Calculated properties

Q: What does DFT-r2SCAN give for ScV2Ga4 (space group I4/mmm)?
A: The volume is 15.3 Å³ per atom.

Task: estimate the PET-MAD-S 1.6 (machine-learned potential) result for tetragonal rutile SnO2.
Answer: volume 12.1 Å³ per atom
Measurements on SnO2 (P42/mnm) find a volume of 11.92 Å³/atom (diffraction).

Task: estimate the rev-vdW-DF2 result for Sn4S3Se (space group Amm2, no. 38) (at a pressure of 6 GPa).
Answer: volume 22.2 Å³ per atom

Task: estimate the DFT (LDA) result for hexagonal WC (space group P-6m2).
Answer: volume 10.1 Å³ per atom
Experiment gives WC (P-6m2) a volume of 10.38 Å³/atom (300 K, diffraction).